DFT results

Task: estimate the SCAN result for Sn5Si10C (P3m1) (remark: doubtful: it includes the strain energy of another functional's geometry).
Answer: E_f 0.31 eV atom⁻¹

Q: What does evGW0@r2SCAN give for zinc fluorotitanate (Fm-3m) (at 4 GPa) (remark: doubtful: the step to a band edge, which was taken from another method's bands, may not hold here)?
A: The calculated smallest direct gap is 10.13 eV.

Task: estimate the mBEEF result for a two-dimensional structure of molybdenum(IV) telluride (+0.8% biaxial strain in its plane).
Answer: electron work function 4.88 eV

Q: What does HSE06 hybrid DFT give for Mg4Au3Pb (R-3m)?
A: The average DOS within approximately ±0.2 eV of the Fermi level is 0.271 states/eV per atom.

Task: estimate the r2SCAN+D3(BJ) result for Mo3S4Se2 (Cm).
Answer: calculated smallest direct gap 1.330 eV

Task: estimate the PBEsol+DMFT result for Cs2CuTlF6 (Fm-3m).
Answer: maximum dynamically screened moment of a d shell in the paramagnetic state 0.717 μ_B and largest instantaneous d-electron local moment 0.992 μ_B

Q: What does optB88-vdW give for rhombohedral lanthanum iron oxide (+2% uniaxial strain along [11-20]) (remark: doubtful: the cells may differ in a second way, such as a distortion that only some of them made, so their differences needn't come from the stated change)?
A: The net spin moment is 0.67 μB/atom.
As measured, unstrained LaFeO3 (orthorhombic perovskite, Pnma) has a saturation moment per atom of 0.0088 μB (single crystal, in a saturating field, weak ferromagnetic moment of canted antiferromagnet, bulk).

Task: estimate the rev-vdW-DF2 result for GeTeS4 (P2/m).
Answer: V/N 22.1 Å3/atom

Task: estimate the GLLB-SC result for MgCd6ZnS8 (P-42m).
Answer: orientationally averaged effective hole mass (harmonic average) 0.467 m_0

Q: What does r2SCAN+D3(BJ) give for benchrotrene (P2_1/m) (at 2 GPa)?
A: The calculated smallest direct gap is 3.356 eV.

Q: What does MACE-MPA-0 (machine-learned potential) give for MoCo2NiSi5 (Cm) (-0.5% uniaxial strain along [001])?
A: The elastic strain energy is 0.163 meV/atom and the stress along the uniaxial loading direction (positive for tension) is -0.772 GPa.

Q: What does SCAN+rVV10 give for YbMn2Ge2 (I4/mmm) (remark: not the ground state; 4f moments left out)?
A: The net spin moment is 1.53 μB/atom.

Task: estimate the r2SCAN meta-GGA result for SrCaPt2Al6 (Amm2).
Answer: V/N 20.2 Å3/atom

Task: estimate the PET-OMat-S (machine-learned potential) result for C38-type manganese aluminum germanide (+1% uniaxial strain along [100]).
Answer: V/N 14.9 Å3/atom
In the lab, unstrained MnAlGe (P4/nmm) shows a volume of 15.15 Å³/atom (diffraction).

Task: estimate the r2SCAN meta-GGA result for Ag2PbSnO4 (P-6m2) (at 12 GPa).
Answer: lattice parameter a 3.802 Å, c lattice constant 9.681 Å, mass per unit volume 8.299 g/cm³, mean distance to the closest neighbouring atom 2.107 Å, distance from tin to the closest atom in its first coordination shell 1.926 Å and maximum distance from Sn to its first-shell neighbors 1.926 Å

Q: What does optB88-vdW give for LaTlTe2 (R-3m)?
A: The orientationally averaged effective hole mass (harmonic average) is 0.256 m_0, the G_VRH is 17.37 GPa, the aggregate Young's modulus Y (VRH) is 43.84 GPa, the elastic constant C11 is 54.55 GPa and the elastic constant C12 is 15.84 GPa.

Q: What does OFR2 give for ScAuSn (P-62m)?
A: The average DOS within approximately ±0.2 eV of the Fermi level is 0.458 states/eV per atom.

Q: What does PET-OMat-S (machine-learned potential) give for Rh4NiPtAl6 (P4/mmm)?
A: The incompressibility is 182 GPa.

Task: estimate the r2SCAN meta-GGA result for Ba2LaTaO6 (C2/m).
Answer: lattice parameter a 10.53 Å, b lattice parameter 6.094 Å, c lattice constant 6.168 Å, mass per unit volume 7.083 g/cm³, mean distance to the closest neighbouring atom 2.182 Å and angle between the a and c axes of the conventional cell 125.2 degrees

Q: What does DFT (PBEsol) give for HfRhPb (Pnma)?
A: The incompressibility is 114 GPa.

Q: What does DFT (PBEsol) give for OsSn2 (I4/mcm) (-3% uniaxial strain along [100])?
A: The V/N is 19.2 Å3/atom.

Q: What does MACE-MPA-0+D3(BJ) (machine-learned potential) give for hafnium(IV) sulfide (Pca2_1)?
A: The V/N is 19.1 Å3/atom.

Q: What does r2SCAN meta-GGA give for AsVO4 (I4_1/a)?
A: The E_f is -1.75 eV atom⁻¹.

Q: What does r2SCAN+rVV10 give for KInBiH (P3m1)?
A: The E_f is -0.32 eV atom⁻¹.

Q: What does DFT (PBEsol) give for VCu3 (P6_3/mmc) (on the lattice of VPd3)?
A: The average DOS within approximately ±0.2 eV of the Fermi level is 1.031 states/eV per atom, the spin polarisation near the Fermi level is 37.28 %, the G_VRH is 33.45 GPa, the aggregate Young's modulus Y (VRH) is 85.24 GPa, the elastic constant C11 is 117.2 GPa and the elastic constant C12 is 59.56 GPa.

Q: What does r2SCAN+D3(BJ) give for SbBiTe3 (C2/m)?
A: The V/N is 34.2 Å3/atom.

Task: estimate the HSE06 hybrid DFT result for Gd2AgZn (P4/mmm) (+2% biaxial strain in the (001) plane).
Answer: average DOS within approximately ±0.2 eV of the Fermi level 0.581 states/eV per atom, spin polarisation near the Fermi level 17.56 %, highest spin magnetic moment among all atomic sites 7.340 μ_B, elastic strain energy 5.529 meV/atom and mean in-plane stress (negative in compression) 1.703 GPa

Task: estimate the optB86b-vdW result for MnRh2In (P4/mmm).
Answer: average DOS within approximately ±0.2 eV of the Fermi level 0.657 states/eV per atom, mean carrier speed at the Fermi energy 2.415 10⁵ m/s, spin polarisation near the Fermi level 70.18 % and highest spin magnetic moment among all atomic sites 3.518 μ_B

Q: What does DFT (PBEsol) give for Mg2LaNi (Cmcm)?
A: The average DOS within approximately ±0.2 eV of the Fermi level is 0.609 states/eV per atom.

Task: estimate the r2SCAN+D3(BJ) result for Pt3Se4Te2 (Cm) (at 6 GPa).
Answer: lattice parameter a 11.62 Å, b lattice parameter 3.819 Å, c lattice constant 8.140 Å, mass per unit volume 10.64 g/cm³, mean distance to the closest neighbouring atom 2.540 Å and distance from platinum to the closest atom in its first coordination shell 2.496 Å

Q: What does r2SCAN meta-GGA give for Co3Pt2PdNi2 (Pmmm) (+2.4% uniaxial strain along [001], other dimensions held)?
A: The optical reflectivity at a wavelength of 589 nm is 68.80 %, the optical constant n at 589 nm is 2.596, the imaginary part of the refractive index at 589 nm is 4.511, the optical constant n at 193 nm is 1.200 and the imaginary part of the refractive index at 193 nm is 1.623.

Q: What does GW (G0W0 from HSE06) give for chalcopyrite AgGaS2 (I-42d) (+1.6% biaxial strain in the (100) plane)?
A: The calculated smallest direct gap is 2.532 eV.
As measured, unstrained AgGaS2 (I-42d) has a band gap of 2.7 eV (77 K, photoluminescence excitation).